Simulation summary

At the DFT-r2SCAN level, Ca3Pd6Ga2 (space group Im-3m) shows a Pd 4d orbital occupancy per atom of 9.4, a Pd 4d-band center vs. E_F (occupied states) of -3.07 eV, a Ga 4s orbital occupancy per atom of 1.4, a Ga 4s-band center vs. E_F (occupied states) of -6.74 eV, a Ga 4p orbital occupancy per atom of 2.3 and a Ga 4p-band center vs. E_F (occupied states) of -3.21 eV.

According to r²SCAN+rVV10, Fr2Ag2ZrTe4 (space group C222) has a hole eff. mass (b direction) of 0.58 m_e, a hole effective mass along the c axis of 1.0 m_e and a hole mass along the a-axis of 1.6 m_e.

At the DFT-r2SCAN level, As2 Mg1 Pt7 (space group I4/mmm, no. 139) shows a nearest-neighbour Pt–As distance of 2.51 Å and a nearest-neighbour Mg–Pt distance of 2.79 Å.

According to DFT-HSE06, Ba1 Ca2 O3 (space group P-3m1, no. 164) has a computed E_gap of 3.86 eV.

According to DFT-r2SCAN, Mn2 N2 Ni1 (space group I4/mmm, no. 139) has an absolute value of the nuclear quadrupole coupling constant of manganese of 14.6 MHz, a highest NQR transition frequency for Mn of 4.35 MHz, a V_zz at the N nucleus of 0.25 ×10²¹ V/m², a η of the EFG at N of 0.00, an absolute value of the nuclear quadrupole coupling constant of nitrogen of 0.122 MHz and a highest NQR transition frequency for N of 0.091 MHz.

At the DFT-r2SCAN level, Al4 Pt3 Si1 Y2 (space group P-4m2, no. 115) shows a N(E_F) of 0.55 per eV per atom.

According to DFT-r2SCAN, Ti4CuAlC2 (space group P-6m2) has a V/N of 13.4 Å3/atom.

According to DFT-r2SCAN, C1 Hf4 In2 P1 (space group P-3m1, no. 164) has an E_form of -0.80 eV atom⁻¹.

At the r²SCAN+rVV10 level, rhombohedral CsGeBr3 shows an electron eff. mass (ab plane) of 0.37 m_e and a m_e* along c of 0.24 m_e.

When Ca(N3)2·2H2O (P21/c) is measured, the volume is 10.31 Å³/atom (diffraction). According to r²SCAN+rVV10, Ca(N3)2·2H2O (space group P21/c, no. 14) has a V/N of 9.8 Å3/atom.

According to DFT-r2SCAN, Rh1 Ru1 Sc6 (space group I4/mmm, no. 139) has a mean atoms-in-molecules (AIM) basin volume for Sc of 18.1 Å³, a mean atoms-in-molecules (AIM) basin volume for Ru of 30.1 Å³ and a mean atoms-in-molecules (AIM) basin volume for Rh of 28.8 Å³.

According to r²SCAN+rVV10 shifted to the HSE06 gap, C10H12ClN3O (space group P-1, no. 2) has a refractive index in the long-wavelength limit of 1.77, an optical permittivity ε_opt of 3.14, an optical constant n at 589 nm of 1.82, a long-wavelength birefringence of 0.374, a double refraction for 589 nm light of 0.425 and an Abbe number of 23.